DFT results

Task: estimate the vdW-DF-cx result for orthorhombic MgCd2SnO4 (space group Imm2, orthorhombic) (at 15 GPa).
Answer: density of states within about 0.2 eV of the Fermi level 0.127 states/eV per atom

Task: estimate the hybrid DFT (HSE06) result for monoclinic Mg4In2AsPN8 (space group Pm, monoclinic).
Answer: mean distance from the Mg site to its 4 nearest neighbours 2.073 Å

Task: estimate the DFT-PBEsol result for monoclinic BeZnSe2 (space group Cm, monoclinic) (uniaxial strain ∥ [010]: +0.8%).
Answer: mean electron mass 0.17 m_e

Task: estimate the GW (G₀W₀@r2SCAN) result for hexagonal Ba3As2Sb (space group P-62m, hexagonal) (-2.4% isotropic strain within the (10-10) plane).
Answer: calculated smallest direct gap 1.338 eV

Task: estimate the BEEF-vdW result for tetragonal UNi2B2C (space group I4/mmm, tetragonal) (uniaxial strain ∥ [110]: +2.25%).
Answer: net moment 0.00 μB/atom

Q: What does SevenNet-l3i5+D3(BJ) (machine-learned potential) give for monoclinic CaSnSb2O8 (space group C2/m, monoclinic)?
A: The bulk modulus is 160 GPa.

Q: What does revTPSS give for tetragonal ordered CdS0.5Se0.25Te0.25 (space group P-4m2, tetragonal)?
A: The energy of formation is -0.49 eV/atom.

Q: What does DFT-PBEsol give for tetragonal NaAlSi (space group P4/nmm, tetragonal) (+1% isotropic strain within the (001) plane)?
A: The strain normal to the (001) plane is -0.582 %.

Task: estimate the mBEEF result for chalcopyrite AgGaS2 (space group I-42d, tetragonal) (+3.6% isotropic strain within the (100) plane).
Answer: volume 22.5 Å³/atom
When unstrained AgGaS2 (I-42d) is measured, the volume is 21.15 Å³/atom (diffraction).

Q: What does SCAN+rVV10 give for trigonal ZrTe2O6 (space group P-3m1, trigonal)?
A: The volume is 16.6 Å³/atom.

Task: estimate the hybrid DFT (HSE06) result for Mn4Co2PdNi (space group Amm2).
Answer: density of states within about 0.2 eV of the Fermi level 0.379 states/eV per atom, spin polarisation near the Fermi level -44.39 % and largest spin moment on one atom 3.798 μB

Task: estimate the DFT (r2SCAN) result for Pt5Pd2Zn (space group I4/mmm).
Answer: lattice constant a 3.900 Å, lattice constant c 15.73 Å, density 17.40 g/cm³ and mean distance to the nearest neighbour 2.742 Å

Task: estimate the DFT-PBEsol result for cubic GdAg2In (space group Pm-3m, cubic).
Answer: energy of formation -0.23 eV/atom

Task: estimate the DFT (r2SCAN) result for monoclinic VCrB2 (space group C2/m, monoclinic).
Answer: calculated band gap 0.00 eV

Task: estimate the DFT (r2SCAN) result for AgCu3Au3In (space group P-6m2) (at 6 GPa).
Answer: lattice constant a 5.652 Å, lattice constant c 4.424 Å, density 13.62 g/cm³, mean distance to the nearest neighbour 2.743 Å, shortest distance from Au to its first shell of neighbours 2.736 Å and longest distance from Au to its first shell of neighbours 2.903 Å

Q: What does hybrid DFT (HSE06) give for trigonal In4NP3 (space group P3m1, trigonal)?
A: The volume is 23.0 Å³/atom.

Task: estimate the PET-MAD-S 1.6 (machine-learned potential) result for tetragonal V5Pt3 (space group P-4m2, tetragonal).
Answer: lowest optical phonon at the zone centre (negative if imaginary) 64.85 cm⁻¹

Task: estimate the MACE-MPA-0 (machine-learned potential) result for orthorhombic Au3Al (space group Immm, orthorhombic) (remark: doubtful: it relaxed to a cell whose proportions differ from the given one's by over 8%).
Answer: energy of formation -0.23 eV/atom

Task: estimate the PET-OMat-S (machine-learned potential) result for Ta3TiMn8Al4 (space group Pm-3m).
Answer: volume 13.3 Å³/atom

Q: What does DFT-PBEsol give for tetragonal Sc3RhCo2 (space group I4/mmm, tetragonal) (I4/mmm atomic arrangement with 56% mixed pairs)?
A: The density is 6.489 g/cm³, the mean distance to the nearest neighbour is 2.690 Å, the lattice constant a is 4.411 Å and the lattice constant c is 18.71 Å.

Q: What does PBEsol+SOC give for CsRbRhCl4Br2 (space group I-4m2)?
A: The density of states within about 0.2 eV of the Fermi level is 0.853 states/eV per atom, the largest spin moment on one atom is 0.426 μB and the largest orbital moment on one atom, in size is 0.171 μB.

Task: estimate the DFT (LDA) result for Ti2V3Fe (space group R-3m).
Answer: calculated band gap 0.00 eV

Q: What does hybrid DFT (HSE06) give for orthorhombic Pt4Co2PdNi (space group Amm2, orthorhombic)?
A: The calculated band gap is 0.00 eV.

Q: What does DFT (r2SCAN) give for α-AgSbS2 (space group C2/c) (+1.2% biaxial strain in the (100) plane)?
A: The longest distance from S to its first shell of neighbours is 2.636 Å and the strain normal to the (100) plane is -1.052 %.